DFT results

Sc$_{3}$YAl$_{2}$N$_{6}$ in C2/m | MACE-MPA-0 (machine-learned potential) (remark: without LO-TO splitting) | ω$_{max}$(Γ): 607 1/cm
Fe2CuNi in P3m1 | MACE-MPA-0 (machine-learned potential) (remark: without LO-TO splitting) | ω$_{max}$(Γ): 240 1/cm
nickel diarsenide (NiAs$_{2}$) in C2/c, uniaxial strain ∥ [001]: +1% | PET-OMAD-S (machine-learned potential) (remark: without LO-TO splitting) | ω$_{max}$(Γ): 311 1/cm
BaCdAsF in P4/nmm, on the lattice of BaCdPF | GGA-PBEsol (remark: without LO-TO splitting) | ω$_{max}$(Γ): 265 1/cm
VNiSi in F-43m | SevenNet-l3i5 (machine-learned potential) (remark: without LO-TO splitting) | ω$_{max}$(Γ): 401 1/cm
HfNb in P2$_{1}$/m | PET-OMat-S (machine-learned potential) (remark: without LO-TO splitting) | ω$_{max}$(Γ): 174 1/cm
tin monoxide (SnO), two-dimensional crystal, under an in-plane biaxial strain of +2% | GGA-PBE (remark: without LO-TO splitting) | ω$_{max}$(Γ): 485 1/cm
Cr$_{3}$GaO in Pm-3m, at 5 gigapascals | GGA-PBEsol (remark: without LO-TO splitting) | ω$_{max}$(Γ): 538 1/cm
Hf2Nb2MoC5 in R-3m | MACE-MPA-0 (machine-learned potential) (remark: without LO-TO splitting) | ω$_{max}$(Γ): 675 1/cm
NbTa3Si4 in Pmm2 | PET-OMat-S (machine-learned potential) (remark: without LO-TO splitting) | ω$_{max}$(Γ): 392 1/cm
ordered Hg$_{0.5}$Mg$_{0.5}$S in P3m1 | DFT-LDA (remark: without LO-TO splitting) | ω$_{max}$(Γ): 340 1/cm
ordered In$_{0.5}$Ga$_{0.5}$N in P3m1 | PET-MAD-S 1.6 (machine-learned potential) (remark: without LO-TO splitting) | ω$_{max}$(Γ): 659 1/cm
Mg2ZnCu3 in R-3m | SevenNet-0 (machine-learned potential) (remark: without LO-TO splitting) | ω$_{max}$(Γ): 285 1/cm
ordered CdS$_{0.5}$Se$_{0.5}$ in P3m1, uniaxial strain ∥ [0001]: +0.75% | PET-OMAD-S (machine-learned potential) (remark: without LO-TO splitting) | ω$_{max}$(Γ): 259 1/cm
ordered TaAs$_{0.5}$P$_{0.5}$ in P-6m2, uniaxial strain ∥ [11-20]: +1% | GGA-PBEsol (remark: without LO-TO splitting) | ω$_{max}$(Γ): 379 1/cm
tetragonal PTO | GGA-PBE (remark: without LO-TO splitting) | ω$_{max}$(Γ): 750 1/cm [lab value: highest zone-centre phonon = 626.8 cm⁻¹ (tetragonal perovskite, ceramic, 300 K, unpolarised Raman)]